* (11-20) Y2CF2 surface in P-3m1, 9.1 Å thick layer: r²SCAN calculated band gap 1.16 eV
* AlPSe3 in R3, sheet, 1 layer: vdW-DF3-opt2 mean electron effective mass 0.21 m_e
* Zr-Nb-Fe compound ZrNb2Fe9 in R-3m, neutral Fe_{Nb} center, periodic cell with 36 atoms: HSE06 net spin moment of the cell 62.01 μB, largest spin moment on one atom 3.242 μB
* HfTaS3Se, Fe substituting for Ta in a sheet, 1 in 6: GGA-PBEsol substitution energy 1.93 eV
* purple plague (gold dialuminide), (311) slab, 5.4 Å thick layer: r2SCAN+SOC work function 4.52 eV
* CV2 in P-3m1, Ir_{V} center, 1 of 18 replaced: r2SCAN+SOC substitution energy 0.94 eV
* Zr2AgZn6 in P6/mmm, neutral Zr-on-Zn antisite, 27-atom cell: v2-sregTM density of states within about 0.4 eV of the Fermi level 0.540 states/eV per atom
* Mo2S2SeTe, Br_{Se} center in a sheet, 1 of 6 replaced: HISS (remark: doubtful) electron affinity 3.81 eV
* MnC2N2S2 in P-1, neutral N-on-C antisite, 28-atom cell: HSE06 calculated widest gap near the Fermi level 2.110 eV, calculated gap between filled and empty levels 2.110 eV, net spin moment of the cell 1 μB, largest spin moment on one atom 3.985 μB; vs lab value: undoped MnC2N2S2 (C2/m): band gap = 4.2 eV (powder, diffuse reflectance)
* Mn-Ga-Sn compound Mn2Ga2Sn in P-3m1, (0001) slab, 14.9 Å thick layer: GGA-PBEsol work function 4.57 eV
* WMn2Ga in Fm-3m, neutral Mn vacancy, 32-atom cell, from the pure elements: GGA-PBEsol formation energy 1.42 eV
* IrGeP in Pmn21, neutral V_{Ge} center, 24-atom supercell, referenced to the pure elements: r2SCAN-L (remark: doubtful: it includes the strain energy of another functional's geometry) formation energy 2.50 eV